{"compound": "CrSi2 (chromium disilicide)", "space_group": "Fddd, no. 70", "method": "DFT-HSE06", "volume [Å³ per atom]": 11.4, "measured": "CrSi2 (P6422): volume 12.02 Å³/atom (diffraction)"}
{"compound": "famatinite-type In0.75Ga0.25As", "method": "CAM-B3LYP", "calculated smallest direct gap [eV]": 2.562, "measured": "In0.75Ga0.25As (alloy, F-43m): band gap 0.57 eV (13 K, photoluminescence)"}
{"compound": "CaZnBiSb", "space_group": "I4/mmm, no. 139", "system": "on the lattice of SrZnBiSb", "method": "PET-OMat-S (machine-learned potential)", "elastic constant C44 [GPa]": 6.41, "Poisson's ratio (Hill average)": 0.305, "longitudinal speed of sound in a polycrystal [km/s]": 2.159, "transverse speed of sound in a polycrystal [km/s]": 1.144, "elastic Debye temperature [K]": 123.6}
{"compound": "O (oxygen)", "space_group": "P42/mnm, no. 136", "system": "at 4 GPa", "method": "sX-LDA", "net magnetic moment [μB per atom]": 1.00}
{"compound": "Ti2WAl", "space_group": "P4/mmm, no. 123", "method": "optPBE-vdW", "density of states within about 0.2 eV of the Fermi level [states/eV per atom]": 0.619, "mean Fermi velocity [10⁵ m/s]": 3.822, "shear modulus (Hill average) [GPa]": 69.34, "Young's modulus (Hill average) [GPa]": 178.9, "elastic constant C11 [GPa]": 226.7, "elastic constant C12 [GPa]": 114.4}
{"compound": "HfCrNb2C4", "space_group": "C2/m, no. 12", "method": "DFT-PBEsol", "mean distance from the Hf site to its 6 nearest neighbours [Å]": 2.238}
{"compound": "PdTaF6", "space_group": "Fm-3m, no. 225", "method": "rMS-RPBEl", "remark": "doubtful: it includes the strain energy of another functional's geometry", "formation energy [eV per atom]": -2.28}
{"compound": "Pd2Si (palladium silicide)", "space_group": "P-62m, no. 189", "method": "r2SCAN+SOC", "calculated band gap [eV]": 0.00, "measured": "band gap 0 eV (a metal, no gap)"}